With HSE06+D3(BJ), we obtain for Fe$_{3}$GeTe$_{2}$ (P6$_{3}$/mmc) a largest on-site spin moment of 3.132 Bohr magnetons. In experiments on it, the ordered moment is 1.625 μB (for Fe, saturation moment per Fe at 0 K).
Calculations on CrRbI$_{3}$ (P-1) with PBEsol yield a largest on-site spin moment of 3.723 Bohr magnetons.
Calculations on a VWO$_{4}$(0 1 0) slab (Pbcn) (5.5 Å thick) with HSE06 (remark: not the ground state) yield a largest on-site spin moment of 2.265 Bohr magnetons.
With HSE06, we obtain for VPt3Se8 (P2/m) a largest on-site spin moment of 1.902 Bohr magnetons.
With rSCAN, we obtain for FeTlKRbO$_{4}$ (I-4) (remark: not the ground state) a largest on-site spin moment of 3.893 Bohr magnetons.
Calculations on TiK3Cl6 (No. 148) with LDA yield a largest on-site spin moment of 0.767 Bohr magnetons.
With r2SCAN, we obtain for the V$_{Br}^{×}$ defect in a sheet of YBr$_{3}$ (32 atoms per supercell) (remark: doubtful: the cell's symmetry or starting geometry may have kept it from a lower structure) a largest on-site spin moment of 0.139 Bohr magnetons.
Calculations on MnBa$_{2}$O$_{3}$ (C2/c) with MGGAC (remark: not the ground state) yield a largest on-site spin moment of 4.359 Bohr magnetons.
Calculations on CuGaInO$_{4}$ (Cm) with HSE12 yield a largest on-site spin moment of 0.801 Bohr magnetons.
With PBEsol+SOC, we obtain for the (0001) surface of MnAu3 (P63/mmc) (7.0 Å film) (remark: not the ground state) a largest on-site spin moment of 4.141 Bohr magnetons and a max. abs. orbital moment on a single atom of 0.027 Bohr magnetons.
With r2SCAN+D3(BJ), we obtain for a Cu$_{2}$Ge$_{3}$O$_{8}$(1 0 0) slab (C2/m) (4.8 Å thick) (remark: not the ground state) a largest on-site spin moment of 0.653 Bohr magnetons.
With HSE06, we obtain for MnTiS$_{4}$ (P2/m) a largest on-site spin moment of 3.351 Bohr magnetons.